Computed values

* TiSi2O6 (C2, no. 5), O-site P (P(O)) (site 3 of 3), substituted fraction x = 1/24: DFT (r2SCAN) (remark: doubtful: it includes the strain energy of another functional's geometry) ΔE_sub 6.21 eV
* BaSrHfTiO6 (Pmmm): DFT (PBEsol) (remark: doubtful: the cell and its end members may not have kept one structure) mixing energy relative to BaSrTi2O6 and BaSrHf2O6 in the P4/mmm structure 12.37 meV per atom
* Nb2O5 (Pmmn, no. 59), O-site Cl (Cl(O)) (next to 2 Nb), 10% Cl doping: DFT (PBEsol) cell length a 3.876 Å, unit-cell parameter b 14.02 Å, lattice constant c 3.844 Å, average distance from the dopant site to its 2 nearest neighbors 2.513 Å, volume change per atom 7.330 %
* wurtzite InP (P63mc, no. 186), P-site Ge (Ge(P)), 5.56% Ge doping: hybrid DFT (HSE06) theoretical widest gap in the density of states around EF 0.768 eV, total spin moment ms of the cell 1 Bohr magnetons, highest spin moment of any atom 0.137 Bohr magnetons; vs expt.: InP (P63mc): band gap 1.42 eV (nanostructure, 300 K, photoluminescence)